Simulation summary

When GaAlNP (No. 26) (-1.5% isotropic strain within the (001) plane) is calculated with HSE06@PBE, the theoretical direct gap Eg,dir is 1.110 eV.
We ran GGA-PBE on ScPb2BiO6 (Amm2) (on the lattice of ScPb2TaO6) (remark: doubtful: the gap is so narrow that the bands may be crossed or inverted) and found that its theoretical direct gap Eg,dir is 0.031 eV.
When Ge2Sc2Se5 (No. 164) (lattice parameters set to Ge2Ga2Se5 values) is calculated with HSE, the theoretical direct gap Eg,dir is 1.128 eV.
We ran HSE06@PBE on ordered In0.5Al0.5N (No. 156) (+4.5% isotropic strain within the (0001) plane) and found that its theoretical direct gap Eg,dir is 1.786 eV. Measurements on In0.5Al0.5N (alloy, wurtzite, P63mc) find an optical gap of 2.56 eV (film, sputtered on sapphire, degenerate n-type 10^20-10^21 cm-3, Burstein-Moss shifted).
We ran PBE0@PBE on Ba2PbHf3O9 (No. 123) and found that its theoretical direct gap Eg,dir is 5.553 eV.
When Mg3ZnSi4As8 (P1) is calculated with GLLB-SC, the theoretical direct gap Eg,dir is 1.973 eV.
We ran RPBE on aluminium nitride and found that its theoretical direct gap Eg,dir is 4.098 eV. Experimentally, AlN (P63mc) has a band gap of 6.1 eV (wurtzite, 0 K).
We ran GGA-PBE on barium tin oxide (No. 74) and found that its theoretical direct gap Eg,dir is 0.442 eV. In experiments on BaSnO3 (cubic perovskite, Pm-3m), the smallest direct gap is 3.57 eV (single crystal, 300 K, STEM-EELS).